- orthorhombic BiMoN3 [Cmcm], -3% biaxial strain in the (001) plane, other dimensions held: PBEsol calculated direct band gap 1.079 eV
- triclinic Na2InYIBr5 [P1]: r2SCAN calculated direct band gap 3.453 eV
- cooperite (platinum monosulfide), +1.5% shear strain between [001] and [100]: r2SCAN calculated direct band gap 0.695 eV [expt.: unstrained PtS (P42/mmc): band gap = 1.4 eV (powder, diffuse reflectance)]
- orthorhombic RbBeCl3 [Cmc2_1], +2.4% uniaxial strain along [001], other dimensions held: HISS calculated direct band gap 7.416 eV
- trigonal ordered Hf0.2Zr0.8S0.6Se1.4 [P3m1], +3% uniaxial strain along [11-20]: HSE06+D3(BJ) calculated direct band gap 1.462 eV
- Mg3Zn3S4Se2 [P3m1]: HSE06 calculated direct band gap 2.874 eV
- trigonal boron monosulfide [P-3m1]: r2SCAN+D3(BJ) calculated direct band gap 3.448 eV
- tetragonal Ba4SbTe2Cl [I4/mmm]: HSE12s+SOC calculated direct band gap 1.003 eV
- orthorhombic ordered Mg0.25Zn0.75O [Pmm2]: HSE06 calculated direct band gap 2.951 eV [expt.: Mg0.25Zn0.75O (alloy, wurtzite, P63mc): band gap = 3.8 eV (film, 300 K, optical absorption)]
- ZnAl2SiP4 [I-42m]: HSE06 calculated direct band gap 2.160 eV
- orthorhombic InAl2PAs2 [Imm2], at 4 GPa: MS1 calculated direct band gap 2.197 eV
- Sc3InN4 [I4/mmm], at 3 GPa: HSE06 calculated direct band gap 1.790 eV